[r²SCAN] AlZr3Ti2 in P4/mmm, #123: density ρ = 5.469 g/cm^3, average nearest-neighbor distance ⟨d_NN⟩ = 3.023 Å, a = 3.087 Å, lattice parameter c = 12.63 Å, average distance from the Al site to its 12 nearest neighbors = 3.026 Å
[SevenNet-l3i5 (machine-learned potential)] TiTaB2 in Amm2: heat of formation = -0.87 eV atom⁻¹
[mBEEF] Mn2RuC6As6 in P-31m: max. atomic spin moment m_s = 4.264 μB
[HSE] TiZrTa2Si2 in I4mm, #107: heat of formation = -0.69 eV atom⁻¹
[HSE] NiAs-type baria: computed minimum vertical band gap = 3.803 eV [experiment: BaO (NaCl type, Fm-3m): smallest direct gap = 3.98 eV (single crystal, 2 K, direct gap at X point)]
[r2SCAN+D3(BJ)] Ca4H6BrCl in C2/m, #12: static dielectric constant = 12.5
[HSE] Ru2Rh in P-6m2: computed band gap = 0.00 eV
[BEEF-vdW] SrGaAs in P3m1, #156: elastic modulus C33 = 48.10 GPa, elastic modulus C44 = 28.44 GPa, ν_H = 0.261, polycrystalline longitudinal sound velocity = 3.650 km/s, polycrystalline shear wave velocity = 2.077 km/s, elastic Debye temperature θ_D = 228.0 K
[GGA-PBEsol] Cd5SSe3Te in R3m, #160: heat of formation = -0.44 eV atom⁻¹
[r²SCAN] Sc2TeSe in P-6m2, +1.5% uniaxial strain along [0001]: average lateral strain = -0.625 %
[SG4] In2GaAlP3Sb in Cm: atomic volume = 24.6 Å³ per atom
[r²SCAN] YPd in Cmcm, #63: density ρ = 7.275 g/cm^3, average nearest-neighbor distance ⟨d_NN⟩ = 2.906 Å, a = 3.721 Å, unit-cell edge length b = 10.47 Å, lattice parameter c = 4.577 Å, average distance from the Pd site to its 9 nearest neighbors = 2.964 Å
[GGA-PBEsol] NaIrF6 in R-3, #148, -1.5% strain applied along the [1-100] axis: magnetization M = 0.25 Bohr magnetons per atom
[PET-MAD-S 1.6 (machine-learned potential)] In5GaAs3PSb2 in P1, #1, biaxial ε_∥ = +2.4%, (010) plane: lowest optical-branch frequency at the BZ center (negative for an imaginary mode) = 46.48 cm-1
[SG4] IrPtSn4 in P4/mmm, #123, biaxial ε_∥ = +1.6%, (001) plane: average in-plane stress (tensile positive) = 2.942 GPa
[r²SCAN] Mg2SiO4 (dimagnesium silicate) in P-3m1, #164, biaxial ε_∥ = +0.5%, (0001) plane: lowest optical-branch frequency at the BZ center (negative for an imaginary mode) = 157.2 cm-1, average lattice thermal conductivity at room temperature = 8.452 W/(m K), 300 K lattice thermal conductivity (LTC) transverse to the c axis = 5.689 W/(m K), c-axis lattice thermal conductivity at room temperature = 13.98 W/(m K), κ_l,avg (300 K, no isotope scattering) = 8.609 W/(m K) [experiment: unstrained Mg2SiO4 (forsterite, Pnma): thermal conductivity = 3 W/(m K) (ceramic, approximate typical value), thermal conductivity = 3 W/(m K) (ceramic, 298 K), thermal conductivity = 3.3 W/(m K) (ceramic)]
[PET-MAD-S 1.6 (machine-learned potential)] ScGa2 in P6/mmm, #191: heat of formation = -0.60 eV atom⁻¹
[PBEsol+DMFT] 1T-palladium diselenide: largest long-lived d-shell local moment in the paramagnetic state = 0.039 μB, largest unscreened (instantaneous) d-shell local moment = 0.959 μB, quasi-particle mass in units of the bare band mass = 1.035
[HSE] KNa2LaI6 in R3, #146, ε_biax = +1.5% in the (0001) plane, all other strains zero: computed band gap = 4.58 eV
[r2SCAN-L] RuCuAl in P-3m1, #164: density of states N(E) averaged over approximately E_F ± 0.2 eV = 0.610 states/eV per atom
[r2SCAN+SOC] PbSi4C in Imm2, #44, -3.6% strain along the [010] axis, no transverse cell relaxation (remark: doubtful): elastic strain energy = 14.03 meV atom⁻¹
[GGA-PBEsol] ordered Ba0.75Sr0.25 in Fm-3m, #225: bulk resistivity at room temperature = 50.0 μΩ cm
[PBEsol+D3] Ga3GeCN3 in Pm, at 4.5 GPa: computed minimum vertical band gap = 2.252 eV
[r²SCAN] w-aluminium nitride, +1% strain along the [0001] axis, no transverse cell relaxation: average nearest-neighbor distance ⟨d_NN⟩ = 1.893 Å, shortest bond length from N to its first coordination sphere = 1.893 Å, largest N–ligand distance in the first coordination shell = 1.910 Å
[r²SCAN] TaV2Ir3Rh3Zn3 in Imm2, #44: density of states N(E) averaged over approximately E_F ± 0.4 eV = 0.435 states/eV per atom, highest Gamma-point phonon wavenumber of the calculated cell = 246.0 cm-1, ΔH_mix relative to TaIrRhZn (I-4m2) and VIrRhZn (I-4m2) = 1.709 meV atom⁻¹
[r²SCAN] Mg3SeS2 in Cmcm, #63: relative permittivity ε_r (electronic contribution, averaged over directions) = 5.219, mean long-wavelength refractive index = 2.285
[PET-OMAD-S (machine-learned potential)] Mg2HfO4 in C2/m: G_VRH = 61.10 GPa, E_Hill = 159.6 GPa, ν_H = 0.306, polycrystalline longitudinal sound velocity = 6.344 km/s, polycrystalline shear wave velocity = 3.352 km/s, elastic Debye temperature θ_D = 478.2 K
[r²SCAN] PtNiCuRu in Pmmm, #47 (remark: doubtful: the cell and its end members may not have kept one structure): ΔH_mix relative to PtNiCu2 (P4/mmm) and PtNiRu2 (P4/mmm) = 134.6 meV atom⁻¹
[HSE] TaNi2 in Cmcm, #63, at the lattice parameters of TaPt2: computed band gap = 0.00 eV
[mBEEF] SrAu5 in F-43m, #216: atomic volume = 20.1 Å³ per atom [experiment: SrAu5 (P6/mmm): volume = 21.10 Å³/atom (diffraction)]
[mBJ] SnGeSi4 in Imm2, #44: direction-averaged hole mass m_h (harmonic mean) = 0.205 m_0
[PET-OMat-S (machine-learned potential)] Li2ReCl6 in R-3, #148 (remark: doubtful: it includes the strain energy of another functional's geometry): heat of formation = -1.34 eV atom⁻¹